optB86b-vdW run on MoSi2-type CuHf2 finished: lattice constant a = 3.154 Å, lattice constant c = 11.057 Å; vs measured: a = 3.164, c = 11.153 Å (C11b)
HISS run on CdI2-type GeI2, on the r2SCAN+rVV10 structure finished: computed least direct gap = 2.89 eV; vs measured: band gap = 2.59 eV (optical measurement)
PBE+D3 run on beta-SrCN2 (space group #166) finished: energy of formation = -0.9 eV/atom; vs measured: SrCN2 (phase not stated): formation enthalpy = -72.5 kcal/mol (298 K)
BLYP run on CaC2-type LuC2 finished: energy of formation = -0.2 eV/atom; vs measured: formation enthalpy = -0.404 eV/atom (298 K)
MS2 run on chalcopyrite ZnGeP2 (space group I-42d) finished: volume = 20 Å³/atom; vs measured: volume = 20.05 Å³/atom (diffraction)
DFT-PBE run on NbI5 (space group #2) finished: lattice constant a = 7.648 Å, lattice constant b = 8.173 Å, lattice constant c = 10.764 Å, cell angle α = 109.59 degrees, cell angle β = 91.02 degrees, cell angle γ = 115.83 degrees; vs measured: a = 7.591, b = 10.322, c = 6.977 Å (X-ray diffraction, on the paper's own axes)
r2SCANh run on hexagonal Ti5Si3 finished: isotropic shear modulus = 109 GPa, isotropic Young's modulus = 266 GPa, isotropic Poisson's ratio = 0.214, elastic constant C11 = 316 GPa, elastic constant C12 = 122 GPa, elastic constant C13 = 54.8 GPa; vs measured: shear modulus = 96 GPa (single crystal, Hill average of elastic constants measured by resonance), Young's modulus = 268 GPa (nanoindentation), Poisson's ratio = 0.22 (hexagonal D88 (Mn5Si3 type), single crystal, derived from measured single-crystal elastic constants), C11 = 285 GPa (hexagonal Ti5Si3, 298 K), C12 = 106 GPa (single crystal, rectangular parallelepiped resonance), C13 = 53.4 GPa (single crystal, rectangular parallelepiped resonance)
r2SCAN+rVV10 run on pyrophanite (TiMnO3) (space group #148) (remark: without LO-TO splitting) finished: top optical phonon = 670 cm-1; vs measured: highest zone-centre phonon = 684 cm⁻¹ (ilmenite, ceramic, 300 K, Raman spectroscopy)